| Compound | Space group | Case | Method | Remark | Result | expt. |
|---|---|---|---|---|---|---|
| BaNbSbO6 | P-31c | N on O's site | r2SCAN with HSE06 band edges | - | number of unpaired electrons in the +3 charge state 0.00; number of unpaired electrons in the +2 charge state 1; number of unpaired electrons in the +1 charge state 0.00; number of unpaired electrons in the 0 charge state 1; number of unpaired electrons in the -1 charge state 0.00 | - |
| orthorhombic C2O4Rb2 | No. 55 | (010)-oriented surface, RbO termination above C | r2SCAN | - | γ_surf 0.31 J/m2 | - |
| rhombohedral Cr2Se3 | - | - | r2SCAN | - | Cr–Se nearest-neighbor distance 2.52 Å | - |
| Sn5Se7 | C2/m | neutral Se vacancy, site 2d at 0 0.5 0.5, Se-rich | r2SCAN+rVV10 | - | defect formation energy 0.99 eV | - |
| CaAs2O6 | P-31m | self-trapped hole | r2SCAN | - | polaron self-trapping energy 0.88 eV; E_t − E_v 2.16 eV; lattice distortion energy 1.28 eV; hopping barrier 0.24 eV | - |
| monoclinic HfO2 | - | C_O-F_i complex | PBE0 | C_O–F_i(+1) can rearrange into a lower defect; C_O–F_i can rearrange into a lower defect; F_i can rearrange into a lower defect | pairing energy ((C_O–F_i)^{+1} formed from C_O^{+2} + F_i^{-1}, positive if bound) 2.26 eV | - |
| hexagonal AlLa3S7Ti | No. 173 | (10-10)-oriented surface, S termination above S and La, from the bulk band edges | HSE06 | - | ionization potential 4.70 eV | - |
| orthorhombic CoGeSc | No. 62 | (100)-oriented surface, Sc termination above Co | r2SCAN | - | γ_surf 1.87 J/m2 | - |
| orthorhombic ordered Mg0.5Zn0.5Se | No. 26 | Se_Zn | r2SCAN+rVV10 with HSE06 band edges | further charges may be stable | E(+1/+2) - E_VBM 0.28 eV; E_CBM - E(+1/+2) 2.73 eV; E(0/+1) - E_VBM 0.71 eV; donor ionization energy (0/+1) 2.29 eV; E(−2/0) - E_VBM 1.80 eV; E_CBM - E(−2/0) 1.20 eV | - |
| Heusler Ni2MnSb | Fm-3m | - | r2SCAN | - | magnetization 0.92 T; electron spin polarisation at ε_F -20 % | saturation moment per atom = 0.8175 μB (low-temperature magnetization) |
| Zr5Rh2In4 | Pbam | neutral In vacancy, site 4h at 0.2 0.57 0.5, In-rich | r2SCAN | ends as Rh on In's site beside a vacancy of Rh | formation energy without structural relaxation 2.61 eV; ΔM_tot 0.0 Bohr magnetons | - |
| NbSiTe | P4/nmm | - | r2SCAN+rVV10 | - | volume per atom 21.0 Å³/atom | - |
| triclinic NiO10Te2V2 | No. 2 | (101)-oriented surface, O termination above half a layer of Te and O | r2SCAN+U | - | tensile surface stress τ averaged over in-plane directions -0.2 N/m | - |
| zinc blende AsGa | - | P_i, under the most favorable growth conditions for the defect | r2SCAN with HSE06 band edges | - | defect formation energy of the 0 charge state for E_F at the valence band edge 3.72 eV; defect formation energy of the -1 charge state for E_F at the valence band edge 4.70 eV; defect formation energy of the -2 charge state for E_F at the valence band edge 6.60 eV; defect formation energy of the -3 charge state for E_F at the valence band edge 7.96 eV | - |
| orthorhombic Ba2PtZn3 | No. 69 | (010)-oriented surface, half a layer of BaZn2 termination above BaPtZn | r2SCAN | - | tensile surface stress τ averaged over in-plane directions 0.1 N/m | - |
| monoclinic O7PbTi3 | No. 11 | Pb–Ti antisite pair, charge: 0 | r2SCAN | ends as another defect, in which an exchanged atom lies far from the site that it was given | formation energy of a pair of neighbouring anti-site defects 2.01 eV | - |